First-principles data

BaMg5Pt2 (Immm) was studied in r2SCAN meta-GGA, where its atomic volume equals 23.6 Å³ per atom.

Within r²SCAN+D3(BJ)-ATM, La4PS3 (I4/mmm) is found to have an atomic volume of 25.8 Å³ per atom.

Within r2SCAN meta-GGA, YLuW2N6 (C2/c) is found to have an atomic volume of 15.3 Å³ per atom.

Ni3MoAl2B4 (Cm) was studied in SOGGA, where its atomic volume equals 9.7 Å³ per atom.

IrCu7 (Pmmm) was studied in HSE06 hybrid DFT, where its atomic volume equals 12.3 Å³ per atom.

NbMo4CuAl2 (Pm) was studied in DFT (PBEsol), where its atomic volume equals 15.0 Å³ per atom.

scandium sesquitelluride (C2/c) was studied in SevenNet-l3i5 (machine-learned potential), where its atomic volume equals 30.4 Å³ per atom. When Sc2Te3 (Fddd) is measured, the volume is 29.41 Å³/atom (298 K, diffraction).

Within SevenNet-0 (machine-learned potential), MgZr3Ir2NiGa2 (Amm2) is found to have an atomic volume of 17.5 Å³ per atom.